Simulation summary

PW91 gives the (001) surface of WMo2Si6 [C222] (6.6 Å film) a work function Φ of 4.26 eV. SCAN predicts that a slab model of the (001) surface of TiGeSi (film thickness ~9 Å, plane indexed on the ordered lattice, Pd replacing the outermost Ge atoms) has a work function Φ of 4.29 eV. RPBE predicts that TiCo2Hg(110) surface [Fm-3m] (d_slab = 6.4 Å) has a work function Φ of 3.72 eV. GGA-PBEsol gives AgFeAs(001) surface [P4/nmm] (d_slab = 18.0 Å) (remark: doubtful) a work function Φ of 3.65 eV. GGA-PBE gives a (100) film of TiSi2 (about 7 Å thick, with Ta for the outermost Ti) a work function Φ of 4.23 eV. r²SCAN gives the (010) surface of Pt3NiSi4 [P21/m] (7.1 Å film) a work function Φ of 4.77 eV. GGA-PBEsol predicts that MoRu3(0001) surface [P63/mmc] (d_slab = 8.6 Å) has a work function Φ of 4.80 eV. r²SCAN gives a slab model of the (110) surface of MgTaN2 (around 9 Å thick, {100} surface in the parent cubic setting, substitutional Cd on the outermost Mg sites) a work function Φ of 2.75 eV. GGA-PBE predicts that Ni2GaBi(100) surface [Pmn21] (d_slab = 6.1 Å) has a work function Φ of 4.41 eV. GGA-PBE predicts that ZrMoN2(11-20) surface [P-6m2] (d_slab = 6.0 Å) has a work function Φ of 3.65 eV. GGA-PBE predicts that a slab model of the (311) surface of strontium (around 8 angstroms thick, outermost strontium swapped out for calcium) has a work function Φ of 2.61 eV. PBE+D3(BJ) gives Ag3Sb(100) surface [Pmmn] (d_slab = 4.8 Å) a work function Φ of 4.26 eV. GGA-PBEsol gives ScZn3(0001) surface [P63/mmc] (d_slab = 6.5 Å) a work function Φ of 3.86 eV. LDA gives beta-tin(110) surface [I41/amd] (d_slab = 10.3 Å) a work function Φ of 4.45 eV. In the lab, Sn (I41/amd) shows a work function of 4.42 eV. GGA-PBEsol predicts that α-diplatinum silicide(100) surface (d_slab = 3.9 Å) has a work function Φ of 5.46 eV. When Pt2Si (I4/mmm) is measured, the work function is 5.6 eV (approximate mid-value of reported values). LDA predicts that a freestanding sheet of Hf2SSe2Te [Pm] (2L) (remark: doubtful) has a work function Φ of 5.10 eV. GGA-PBEsol predicts that the (100) surface of tetragonal BaFe2As2 [I4/mmm] (5.9 Å film) (remark: doubtful) has a work function Φ of 3.25 eV. In the lab, BaFe2As2 (122-type iron arsenide, I4/mmm) shows a work function of 1.8 eV ((001) face, photoemission spectroscopy). LDA predicts that the (10-10) surface of InGaN2 [R-3m] (4.6 Å film) has a work function Φ of 5.31 eV. LDA gives the (010) surface of Pt2GeSi [P21/m] (5.5 Å film) a work function Φ of 5.03 eV. revPBE gives V2NbTa2C5(001) surface [Immm] (d_slab = 23.0 Å) a work function Φ of 3.63 eV. GGA-PBE predicts that ZnBi(001) surface [Pbca] (d_slab = 12.4 Å) has a work function Φ of 4.00 eV. GGA-PBEsol predicts that osmium(10-10) surface [P63/mmc] (d_slab = 11.8 Å) has a work function Φ of 5.25 eV. Experiment gives it a work function of 5.34 eV (single crystal, (10-10) face). GGA-PBEsol gives a freestanding sheet of WTaSe4 a work function Φ of 5.38 eV. GGA-PBE predicts that a slab model of the (110) surface of AlNi (around 10 angstroms thick, outermost aluminum swapped out for titanium) has a work function Φ of 4.09 eV.